r²SCAN run on CuMgO2 (Cmme, orthorhombic), +1.5% uniaxial strain parallel to [010] finished: calculated bandgap energy = 0.0 eV
HSE run on NiIrMoW (Pmmm, orthorhombic) finished: density of states within about 0.2 eV of the Fermi energy = 0.450 states/eV per atom, average Fermi velocity = 5.445 10⁵ m/s
HSE run on LaScO2Te (I4mm) finished: calculated bandgap energy = 1.6 eV
MEAM (force field) run on wurtzite AlN (P63mc), -1% uniaxial strain along [0001] (remark: without LO-TO splitting) finished: highest phonon wavenumber at q = 0 (without LO–TO splitting) = 801 cm^-1 [experiment: AlN (F-43m): highest zone-centre phonon 646 cm⁻¹ (film, infrared spectroscopic ellipsometry)]
PET-OMat-S (machine-learned potential) run on CdCN2 (I-42d, tetragonal) finished: volume per atom = 17 Å³ per atom [experiment: CdCN2 (R-3m): volume 13.10 Å³/atom (diffraction)]
r²SCAN+SOC run on NbNiPt (C2/c), +4.5% biaxial strain in the (001) plane finished: density of states within about 0.2 eV of the Fermi energy = 0.693 states/eV per atom
SevenNet-l3i5 (machine-learned potential) run on AlNi6Nb (P-6m2, hexagonal) finished: heat of formation = -0.4 eV/atom
GGA-PBEsol run on Ni4ZrMg (F-43m, cubic) finished: volume per atom = 13 Å³ per atom
r²SCAN+D3(BJ) run on V2HfS2Se3Te (Cm, monoclinic) finished: heat of formation = -1.0 eV/atom
PET-MAD-S 1.6+D3(BJ) (machine-learned potential) run on alpha-AlF3 finished: volume per atom = 10 Å³ per atom [experiment: volume 10.90 Å³/atom (diffraction)]
GGA-PBEsol run on Al2Ag3Cd3 (P-62m, hexagonal) finished: volume per atom = 19 Å³ per atom
DSH run on CaO2 (Pna21, orthorhombic) finished: calculated bandgap energy = 8.2 eV
r²SCAN+SOC run on HfTa2WO10 (P4mm), +3.6% shear strain between [110] and [001] finished: energy difference ΔE with respect to the unstrained lattice = 1.107 meV per atom, τ_shear = 0.784 GPa
GGA-PBEsol run on TiCoO3 (R-3, rhombohedral) finished: lowest zone-centre optic mode frequency (negative when imaginary) = 118.0 cm^-1
GGA-PBEsol run on NbAlSr2O6 (Fm-3m, cubic), (110) in-plane biaxial strain of +0.5% finished: ε(0) = 29 [experiment: unstrained NbAlSr2O6 (Fm-3m): static permittivity 18.7 (polycrystal, 90 K, capacitance bridge)]
GGA-PBEsol run on Pt3W (Pm-3m, cubic) (remark: doubtful) finished: λ_e-ph = 1.262, electronic mean free path ℓ at 300 K = 1.290 nm
PET-OMat-S (machine-learned potential) run on Nb2Ta2CN (P3m1, trigonal) finished: lowest zone-centre optic mode frequency (negative when imaginary) = 53.39 cm^-1
RS-DDH run on Zn2SeTe (P3m1), at 2 GPa finished: calculated direct band gap = 1.556 eV [experiment: ZnSe0.5Te0.5 (alloy, F-43m) at ambient pressure: band gap 2.12 eV]
HSE run on InYCu (P63/mmc, hexagonal) finished: lowest zone-centre optic mode frequency (negative when imaginary) = 46.02 cm^-1
r²SCAN run on Cu3CrAs2 (P-4m2, tetragonal) (remark: without LO-TO splitting) finished: highest phonon wavenumber at q = 0 (without LO–TO splitting) = 277 cm^-1
HSE run on AlGaPAs (R3m, rhombohedral) finished: calculated bandgap energy = 2.1 eV
r²SCAN run on AlBN2 (R3m, rhombohedral), at 6 GPa finished: cell length a = 2.829 Å, unit-cell edge length c = 13.89 Å, density = 3.405 g/cm^3, ⟨d_NN⟩ = 1.633 Å, shortest Al–neighbor distance in the first coordination shell = 1.789 Å, longest Al–neighbour distance in the first coordination sphere = 1.859 Å
HSE run on Nb2TaMo3 (P4mm) finished: lowest zone-centre optic mode frequency (negative when imaginary) = 71.28 cm^-1
HSE run on La3GeS2 (Immm, orthorhombic) finished: volume per atom = 27 Å³ per atom
r²SCAN run on ZnCdBe2S4 (P3m1, trigonal) finished: calculated bandgap energy = 2.4 eV
r²SCAN run on ordered Mg0.25Cd0.75Te (Amm2, orthorhombic) finished: cell length a = 4.629 Å, lattice parameter b = 9.244 Å, unit-cell edge length c = 13.04 Å, density = 5.188 g/cm^3, ⟨d_NN⟩ = 2.820 Å
PET-MAD-S 1.6+D3(BJ) (machine-learned potential) run on Ga3In3P4As2 (P3m1, trigonal) finished: volume per atom = 23 Å³ per atom
rev-vdW-DF2 run on GeS2 (I-42d, tetragonal), (110) in-plane biaxial strain of -1.2% (remark: doubtful: it relaxed to a cell whose proportions differ from the given one's by over 8%) finished: lowest zone-centre optic mode frequency (negative when imaginary) = 96.29 cm^-1
rSCAN run on Ti3Pb2O8 (C2/m, monoclinic) (remark: doubtful: it includes the strain energy of another functional's geometry) finished: heat of formation = -2.8 eV/atom
PET-MAD-S 1.6 (machine-learned potential) run on Ga2In3P2Sb3 (C2, monoclinic) (remark: without LO-TO splitting) finished: highest phonon wavenumber at q = 0 (without LO–TO splitting) = 328 cm^-1
r²SCAN run on SnAg4Ni (C2/m, monoclinic) finished: lowest zone-centre optic mode frequency (negative when imaginary) = 52.35 cm^-1
r²SCAN run on FeTe (P63/mmc, hexagonal), cell parameters taken from PdTe finished: calculated bandgap energy = 0.0 eV